Computed values

Compound & Space group & Case & Theory & Remark & Result & experiment \\
\hline
Cs2PdI2Cl4 & I4/mmm & - & HSEsol & - & calculated minimum vertical gap between the valence and conduction bands 1.93 eV; ρ 4.40 g/cc; E$_{hull}$ (compound itself excluded from the hull) 3 meV/atom & - \\
BiAs$_{3}$O$_{6}$ & P4$_{3}$32 & - & HSE06 & - & calculated minimum vertical gap between the valence and conduction bands 4.50 eV & - \\
Ga$_{7}$As$_{3}$O$_{18}$ & P2$_{1}$/c & - & HSE06 & - & calculated minimum vertical gap between the valence and conduction bands 3.94 eV; calculated E$_{gap}$ with SO coupling 3.85 eV & - \\
Cs2Pr6MgBr20 & Fm-3m & - & HSE06 & 4f levels left out & calculated minimum vertical gap between the valence and conduction bands 1.57 eV; calculated E$_{gap}$ with SO coupling 1.35 eV & - \\
silver mercury aluminum telluride (Ag$_{3}$Hg$_{2}$Al$_{3}$Te$_{8}$) & P$\bar{4}$ & - & HSE06 & - & calculated minimum vertical gap between the valence and conduction bands 1.37 eV & - \\
magnesium cobalt oxide (Mg$_{7}$Co$_{2}$O$_{9}$) & Cmmm & - & HSE06 & - & calculated minimum vertical gap between the valence and conduction bands 4.43 eV; ρ 4.27 g/cc; E$_{hull}$ (compound itself excluded from the hull) 2 meV/atom & - \\
potassium silver telluride (KAgTe) & P6$_{3}$/mmc & - & HSE06 & - & calculated minimum vertical gap between the valence and conduction bands 1.42 eV; calculated E$_{gap}$ with SO coupling 1.22 eV & - \\
barium hafnium tin sulfide (BaHf$_{2}$SnS$_{6}$) & P2$_{1}$/m & - & HSE06 & - & calculated minimum vertical gap between the valence and conduction bands 1.52 eV & - \\
Ca$_{3}$Si$_{2}$O$_{7}$ & Ima2 & - & HSE06 & - & calculated minimum vertical gap between the valence and conduction bands 6.48 eV & - \\
niobium vanadium oxide (NbVO$_{5}$) & P4/n & NSP calculation & r2SCAN+rVV10 & - & calculated minimum vertical gap between the valence and conduction bands 2.14 eV & - \\
In2SiO5 & C2/c & - & HSE06 & - & calculated minimum vertical gap between the valence and conduction bands 3.55 eV; calculated E$_{gap}$ with SO coupling 3.52 eV; ρ 5.62 g/cc; E$_{hull}$ (compound itself excluded from the hull) 16 meV/atom & - \\
NpV2O6 & C2/m & - & HSE06 & - & calculated minimum vertical gap between the valence and conduction bands 2.82 eV; ρ 6.65 g/cc; E$_{hull}$ (compound itself excluded from the hull) -2 meV/atom & - \\
Sr3Sn2O7 & Cmcm & - & HSE06 & - & calculated minimum vertical gap between the valence and conduction bands 4.21 eV; calculated E$_{gap}$ with SO coupling 4.09 eV & - \\
La$_{3}$AcSi$_{4}$O$_{13}$ & P$\bar{1}$ & - & r²SCAN & - & calculated minimum vertical gap between the valence and conduction bands 4.27 eV & - \\
Cs$_{2}$Ba$_{4}$Hf$_{3}$Ta$_{2}$O$_{16}$ & I4/mmm & - & HSE06 & - & calculated minimum vertical gap between the valence and conduction bands 3.69 eV & - \\
BaP10 & Cmc21 & - & HSE06 & - & calculated minimum vertical gap between the valence and conduction bands 2.03 eV & - \\
TlIn(BO$_{3}$)$_{2}$ & R$\bar{3}$ & - & r²SCAN & - & calculated minimum vertical gap between the valence and conduction bands 2.78 eV; calculated E$_{gap}$ with SO coupling 2.13 eV & - \\
IrPSe & P213 & - & HSE06 & - & calculated minimum vertical gap between the valence and conduction bands 2.75 eV; calculated E$_{gap}$ with SO coupling 2.19 eV & - \\
zircon-type ScVO$_{4}$ & - & - & HSE06 & - & calculated minimum vertical gap between the valence and conduction bands 4.16 eV & optical gap = 3.49 eV (77 K, lowest band of the luminescence excitation spectrum) \\
Ti$_{3}$GeO$_{8}$ & C222 & - & HSE06 & - & calculated minimum vertical gap between the valence and conduction bands 3.97 eV; calculated E$_{gap}$ with SO coupling 3.96 eV & - \\
Bi12HfO20 & P1 & - & HSE06 & - & calculated minimum vertical gap between the valence and conduction bands 3.52 eV & - \\
barium tantalum oxide (Ba$_{2}$Ta$_{2}$O$_{7}$) & Cmcm & - & HSE06 & - & calculated minimum vertical gap between the valence and conduction bands 4.42 eV; calculated E$_{gap}$ with SO coupling 4.35 eV & - \\
ordered Ba$_{0.5}$Ca$_{0.5}$CO$_{3}$ & P321 & - & HSE06 & - & calculated minimum vertical gap between the valence and conduction bands 6.10 eV & - \\
tetragonal BaO2 & I4/mmm & - & r²SCAN & - & calculated minimum vertical gap between the valence and conduction bands 2.69 eV & - \\